[DD-RSH-CAM] MgZn₃S₃Se (P3m1), same cell size and shape as CdZn₃S₃Se: theoretical bandgap = 3.39 eV
[PBEsol] W2GeP (P4mm): theoretical bandgap = 0.00 eV
[LDA] PbB₂ZrS₃O₃ (P1): theoretical bandgap = 2.22 eV
[revM11] V₄Co₄SiGe₃ (P4̄3m), under 8 GPa: theoretical bandgap = 5.88 eV
[HSEsol] scandium orthophosphate (Cmmm): theoretical bandgap = 2.92 eV; vs measured: ScPO4 (I41/amd): optical gap 7.0 eV (single crystal, excitonic)
[PBEsol] CsRb2KH4 (Cmmm): theoretical bandgap = 2.32 eV
[QSGW] HfSn2S6 (R-3): theoretical bandgap = 2.02 eV
[r2SCAN] LaNiCuSi (P6₃mc), same cell size and shape as SrNiCuSi: theoretical bandgap = 0.00 eV
[evGW0@r²SCAN] BaSr₂TiSn₂O₉ (P3m1): theoretical bandgap = 5.37 eV
[PBEsol] Pb₅SnS₄Se₂ (P3̄m1), under biaxial strain of +2.4% in the (112̄0) plane: theoretical bandgap = 0.00 eV
[r2SCAN] cadmium(II) selenide (P3₁21): theoretical bandgap = 0.48 eV; vs measured: CdSe (P63mc): band gap 1.8 eV (0 K)
[r2SCAN] ZnSiPAs (I2₁2₁2₁): theoretical bandgap = 1.41 eV
[PBEsol] BaAgSi6 (P4/mmm), on the lattice of BaAgGa6: theoretical bandgap = 0.00 eV
[optB86b-vdW] Ag₄Pd₂GaAl (P6̄m2): theoretical bandgap = 0.00 eV
[HSE06] BaCaAuAs (F4̄3m): theoretical bandgap = 0.78 eV
[HSE06] SnSH₂ (Cm), same cell size and shape as GeSH₂: theoretical bandgap = 2.64 eV
[LDA+SOC] VNb2 (P-3m1): theoretical bandgap = 0.00 eV
[M06] lithium zinc orthophosphate (I4̄): theoretical bandgap = 6.83 eV
[r²SCAN0] Zn2Cd2SeTe3 (C2): theoretical bandgap = 2.57 eV
[HISS] calcium monotelluride (P6₃/mmc): theoretical bandgap = 2.82 eV; vs measured: CaTe (Fm-3m): optical gap 4.1 eV
[rMS-RPBEl] strontium zincate (Pnma), under 8 GPa: theoretical bandgap = 2.62 eV; vs measured: SrZnO2 (Pnma): band gap 3.95 eV (nanostructure, optical absorption edge)
[r²SCAN+rVV10] ZrAu (P4/nmm): theoretical bandgap = 0.00 eV
[PBEsol+DMFT] CoAl7 (Fm-3m), on the lattice of CoPd7: theoretical bandgap = 0.00 eV
[HSE06] CaIn₂PbBr₆ (R3), uniaxially strained by -3% along [0001]: theoretical bandgap = 3.70 eV